DFT results

SiGe [P-3m1] by DFT (PBE) (remark: doubtful: the gap is so narrow that the bands may be crossed or inverted) → calculated band gap 0.02 eV; vs experiment: Si0.5Ge0.5 (alloy, amorphous): optical gap = 1.43 eV (film, hydrogenated a-Si,Ge:H, about 50 at.% Ge, magnetron sputtered, Tauc plot)
ordered Sr₀.₇₅Ca₀.₂₅Se [No. 65], -2.4% biaxial strain in the (001) plane, other dimensions held by r2SCANh → calculated band gap 3.04 eV
PbO [Pmn21], -1.6% biaxial strain in the (010) plane by rev-vdW-DF2 → energy relative to the unstrained cell 2.741 meV/atom, mean in-plane stress, positive in tension -1.379 GPa
zirconium palladium sulfide (ZrPdS₄) [No. 10] by B3LYP → calculated smallest direct gap 1.700 eV
zinc indium gallium oxide (Zn₂InGaO₅) [No. 194] by DFT (PBEsol) → calculated smallest direct gap 1.212 eV; vs experiment: band gap = 3.23 eV (powder, optical gap)
AuTe₂I [No. 51] by PBE+D3(BJ) → volume 30.8 Å³/atom; vs experiment: volume = 30.24 Å³/atom (diffraction)
PtH4 [I41md], +1% biaxial strain in the (001) plane by DFT (PBEsol) → energy relative to the unstrained cell 0.370 meV/atom, mean in-plane stress, positive in tension 0.868 GPa
ZrSnGe₄Si₂O₁₆ [No. 8], -1.6% uniaxial strain along [001] by SevenNet-0 (machine-learned potential) → energy relative to the unstrained cell 2.180 meV/atom, uniaxial stress, positive in tension -4.321 GPa